revTPSS gives ordered Zr0.5Ti0.5Ge0.5Si0.5O4 (space group I-4m2) (at 10 GPa) a computed band gap of 1.67 eV.
PBEsol predicts that AgCu2Sb (space group F-43m) has a density of states within about 0.2 eV of the Fermi level of 0.334 states/eV per atom and a mean Fermi velocity of 6.274 10⁵ m/s.
PBE predicts that cubic CdS (space group F-43m) (+1.5% uniaxial strain along [111], other dimensions held) has an energy relative to the unstrained cell of 1.354 meV/atom and a uniaxial stress, positive in tension of 1.319 GPa.
r2SCAN predicts that Heusler TiCo2Sn (space group Fm-3m) has a volume of 13.9 Å³ per atom. Experiment gives it a volume of 14.02 Å³/atom (diffraction).
PBEsol predicts that chalcopyrite ZnSnP2 (space group I-42d) (-1.5% uniaxial strain along [001]) has a computed band gap of 0.79 eV. Experimentally, unstrained ZnSnP2 (chalcopyrite, I-42d) has a band gap of 1.66 eV (at Γ).
PBE+D3 gives B2NP (space group P-6m2) (at 6 GPa) a volume of 11.0 Å³ per atom.
LDA predicts that ZnNi2O4 (space group Fd-3m) has a net magnetic moment of 0.28 μB per atom.
PBE+D3(BJ) gives nitratine (NaNO3) (-0.75% biaxial strain in the (0001) plane) a computed smallest direct gap of 3.115 eV.
rev-vdW-DF2 gives PbAs2CSe5 (space group P3m1) a density of 6.424 g/cm³, a mean distance to the nearest neighbour of 2.652 Å, a lattice constant a of 3.804 Å, a lattice constant c of 15.76 Å and a mean distance from the Pb site to its 6 nearest neighbours of 3.024 Å.
PBEsol predicts that CuSb2Au (space group Cmmm) (remark: doubtful) has a mean Fermi velocity of 11.84 10⁵ m/s.
LDA predicts that In2Te2S (space group R-3m) has a volume of 26.8 Å³ per atom.
LDA gives ordered NaAuTe0.5Se0.5 (space group P4mm) (at 1.5 GPa) a lowest optical phonon at the zone centre (negative if imaginary) of -64.48 cm⁻¹.